Computed values

Crystal  Space group  Case  Theory  Result  experiment
cubic W3Au  Pm-3n, cubic  -  DFT-r2SCAN  volume 16.0 Å³ per atom  -
KLaZr2O6  C2/m  -  DFT-r2SCAN  hole mass (harmonic mean over directions) 2.215 m_e  -
rhombohedral antimony(III) telluride (Sb2Te3)  R-3m, rhombohedral  -  HSE06+D3(BJ)  calculated band gap 0.00 eV  Sb2Te3 (phase not stated): band gap 0.3 eV (approximate value, p-type)
triclinic C14H14N4O6  P-1, triclinic  at 1.5 GPa  HSE06+D3(BJ)  volume 8.3 Å³ per atom  C14H14N4O6 (P-1) at ambient pressure: volume 9.12 Å³/atom (100 K, diffraction)
trigonal HgAsP  P3m1, trigonal  -  DFT-PBEsol  calculated band gap 0.00 eV  -
monoclinic BaSBr  C2/m, monoclinic  -  TASK  hole mass (harmonic mean over directions) 2.714 m_e  -
tetragonal BaPbO2  P4/mmm, tetragonal  cell parameters taken from BaCaO2  DFT (LDA)  shear modulus (Hill average) 46.10 GPa; Young's modulus (Hill average) 124.2 GPa; elastic constant C11 190.8 GPa; elastic constant C12 140.8 GPa; elastic constant C13 73.31 GPa  -
monoclinic MgCu3S2TeSe  Pm, monoclinic  -  DFT-r2SCAN  volume 21.1 Å³ per atom  -